wurtzite CuCl (-1% uniaxial strain parallel to [11̄00]) was studied in PET-OMat-S+D3(BJ) (machine-learned potential), where its average volume per atom equals 19 A^3/atom. Experiment gives unstrained CuCl (P63mc) a volume of 21.25 Å³/atom (diffraction).